Calculated properties

With GFN1-xTB (tight binding), we obtain for CuAu-I Ga₀.₅Al₀.₅As (-2% equibiaxial strain in (001)) (remark: without LO-TO splitting) a highest optical phonon frequency at Γ of 342 1/cm.

With DFT (PBEsol), we obtain for ordered Sc₀.₂₅In₀.₂₅Al₀.₅N (No. 111) (at the lattice parameters of ScGaAl₂N₄) a static dielectric constant ε0 of 10.

Calculations on TiGeSi (F222) (-1% uniaxial strain along [001]) with DFT (PBE) yield a length of lattice vector a of 4.949 Å, a unit cell dimension b of 8.477 Å, a lattice parameter c of 8.613 Å, a theoretical density of 5.463 g/cm³, a mean NN distance of 2.581 Å and a d_min(Ti–first shell) of 2.581 Å.

Calculations on hexagonal diamond Si (P63/mmc) (-1% biaxial strain in the (10-10) plane) with PET-OMAD-S (machine-learned potential) yield a strain energy per atom of 2.260 meV/atom and a mean in-plane normal stress in the tension-positive convention of -1.825 GPa.

With r2SCAN meta-GGA, we obtain for ordered Sn₀.₂₅Ge₀.₁₂₅Si₀.₆₂₅ (No. 35) a computed direct gap Eg,dir of 0.395 eV.

Calculations on high quartz (SiO₂) (under uniaxial strain of -2.4% in the [11̄00] direction) with DFT (PBEsol) yield an average transverse strain of 0.774 %.

With WC, we obtain for NbNi₉Ga₂ (No. 123) (-2% equibiaxial strain in (001)) (remark: doubtful: the average over energy may be far from the value at the Fermi level itself, and can even change the other way) a density of states within about 0.4 eV of the Fermi energy of 0.532 states/eV per atom.

With DFT (PBE), we obtain for ZrTi₂VC₄ (No. 47) (-3.6% equibiaxial strain in (001)) a density of states within about 0.2 eV of the Fermi energy of 0.306 states/eV per atom, a strain energy per atom of 49.72 meV/atom and a mean in-plane normal stress in the tension-positive convention of -22.01 GPa.

With DFT-LDA, we obtain for Mo₃InTe₃ (No. 176) (-1.5% equibiaxial strain in (0001)) a strain energy per atom of 2.280 meV/atom and a mean in-plane normal stress in the tension-positive convention of -1.042 GPa.

With DFT-LDA, we obtain for As₂P₅I₃ (No. 8) (8 GPa) a volume per atom of 20 Å^3/atom.

With revPBE, we obtain for MnZn (Pm-3m) a density of states within about 0.2 eV of the Fermi energy of 0.484 states/eV per atom, a mean magnitude of the group velocity on the Fermi surface of 3.153 10⁵ m/s, a spin polarization ratio near the Fermi energy of -46.25 % and a largest atomic spin magnetic moment of 2.813 μB. Experimentally, Mn0.50Zn0.50 (alloy, β1, CsCl type, Pm-3m) has an ordered moment of 3.4 μB (for Mn, canted, total Mn moment, neutron diffraction).

With GFN1-xTB (tight binding), we obtain for Ga3P2As (Imm2) a volume per atom of 23 Å^3/atom.

Calculations on Hf₂ZrMoN₄ (No. 156) with DFT (PBEsol) yield a heat of formation of -1.2 eV per atom.

With DFT (PBEsol), we obtain for Ti₃C₂Al (No. 194) a density of states within about 0.4 eV of the Fermi energy of 0.323 states/eV per atom.

Calculations on a sheet of SrBrI with HSE06@PBE (remark: doubtful) yield an electron affinity χ of 1.8 eV.

Calculations on WNb₃Se₇Te (No. 156) (-0.75% equibiaxial strain in (0001)) with GFN1-xTB (tight binding) yield a computed band gap Eg of 0.0 eV.

Calculations on PbCuPF (No. 123) (at the lattice parameters of SnCuPF) with PBE+D3(BJ) yield a density of states within about 0.2 eV of the Fermi energy of 0.158 states/eV per atom and a mean magnitude of the group velocity on the Fermi surface of 11.76 10⁵ m/s.

With DFT (PBEsol), we obtain for FePt₄Co₃ (No. 115) (+1.5% equibiaxial strain in (001)) a net magnetic moment μ of 1.2 Bohr magnetons per atom.

Calculations on ordered W₀.₇₅Mo₀.₂₅Se₂ (No. 25) (-0.75% equibiaxial strain in (010)) with GFN1-xTB (tight binding) yield a hole effective mass mh* harmonically averaged over directions of 0.824 m_e, a strain energy per atom of 1.225 meV/atom and a mean in-plane normal stress in the tension-positive convention of -1.426 GPa.

Calculations on Al₃Fe (No. 221) with r2SCAN meta-GGA (remark: doubtful) yield a c44 of 105.7 GPa, a ν (Hill average) of 0.267, a vL (polycrystal) of 7.622 km s⁻¹, a vt (polycrystal) of 4.300 km s⁻¹ and a ΘD (elastic) of 600.8 K.

With r²SCAN+D3(BJ), we obtain for zinc blende BP (No. 216) a compression modulus of 174 GPa. In experiments on BP (F-43m), the bulk modulus is 174 GPa (zinc blende, powder, 300 K, XRD in diamond anvil cell).

Calculations on α-WO₃ (No. 129) (ε_biax = -1.5% in the (100) plane, all other strains zero) with PBE+SOC yield a CBM effective mass of 0.24 m_e. Experiment gives unstrained WO3 (P21/c) an electron mass of 0.9 m_e (298 K, approximate value).

Calculations on HfWO₅ (No. 5) (ε_biax = +3.6% in the (100) plane, all other strains zero) with DFT (PBEsol) (remark: doubtful) yield a hole effective mass mh* harmonically averaged over directions of 2.855 m_e.

With PET-OMAD-S (machine-learned potential), we obtain for Ca₂CuO₂Cl₂ (No. 139) (+2% equibiaxial strain in (001)) a volume per atom of 16 Å^3/atom. As measured, unstrained Ca2CuO2Cl2 (I4/mmm) has a volume of 15.99 Å³/atom (diffraction).

With DFT (PBEsol), we obtain for OsRu₃P₈ (No. 12) a heat of formation of -0.7 eV per atom.

Calculations on La₂TiCoO₆ (No. 225) with DFT (PBEsol) yield a volume per atom of 11 Å^3/atom.

With DFT (PBEsol), we obtain for Mg3STe2 (P3m1) a static dielectric constant ε0 of 8.

Calculations on IrAsS (No. 31) with DFT-LDA yield a CBM effective mass of 0.55 m_e.

Calculations on Pb2TiNbO6 (Amm2) with DFT (PBEsol) yield a density of states within about 0.2 eV of the Fermi energy of 0.277 states/eV per atom.

With HSE06@PBE, we obtain for ordered Ge₀.₅Si₀.₅O₂ (No. 14) (+1% axial strain along [100] at fixed cross-section) a computed direct gap Eg,dir of 4.571 eV.

With GLLB-SC, we obtain for ordered Ge₀.₅Si₂.₅N₄ (No. 82) a CBM effective mass of 0.61 m_e.

With r2SCAN meta-GGA, we obtain for ordered Sn₀.₅Si₁.₅GeC (No. 25) (ε_biax = +2.4% in the (001) plane, all other strains zero) a mean NN distance of 2.160 Å, a d_min(Si–first shell) of 1.988 Å and a distance from Si to its farthest first-shell neighbor of 2.344 Å.